Calculations on Si3CGe2 (I-4m2, #119) (-2.4% uniaxial strain along [110]) with HSE06 yield a V/N of 16.9 Å³ per atom.

Calculations on Hf3TaPd2Si4 (Cm, #8) with BEEF-vdW yield a V/N of 16.3 Å³ per atom.

With r²SCAN+D4, we obtain for Rb2Na2MgZn3P4 (Fmm2, #42) a V/N of 23.1 Å³ per atom.

Calculations on Y2Ga2AlBAs6 (C2, #5) with HSE06 yield a V/N of 24.5 Å³ per atom.

When unstrained RuO2 (P42/mnm) is measured, the volume is 10.45 Å³/atom (diffraction). With CHGNet 0.3.0 (machine-learned potential), we obtain for rutile RuO2 (+1.5% uniaxial strain along [100]) a V/N of 10.8 Å³ per atom.

Calculations on LN-type ZnSnO3 (+1% biaxial strain in the (11-20) plane) with BLYP yield a V/N of 12.3 Å³ per atom.

With PET-OMat-S (machine-learned potential), we obtain for Zn3InAlS6 (R3, #146) a V/N of 22.2 Å³ per atom.

In the lab, Nb (Im-3m) shows a volume of 18.56 Å³/atom (diffraction). Calculations on ω-Nb (P6/mmm, #191) with r2SCAN yield a V/N of 18.4 Å³ per atom.

With r2SCAN, we obtain for BaPtAu4 (Cmmm, #65) (at 1 GPa) a V/N of 21.3 Å³ per atom.

Calculations on Sr2Ag (I4/mcm) with HSE06 yield a V/N of 39.6 Å³ per atom.

With PBEsol, we obtain for Ca6SnS8 (Fm-3m, #225) a V/N of 23.6 Å³ per atom.

As measured, unstrained Bi2GeO5 (Cmc21) has a volume of 14.46 Å³/atom (diffraction). With r2SCAN, we obtain for Bi2GeO5 (Cmc2_1, #36) (-0.75% biaxial strain in the (100) plane) a V/N of 14.5 Å³ per atom.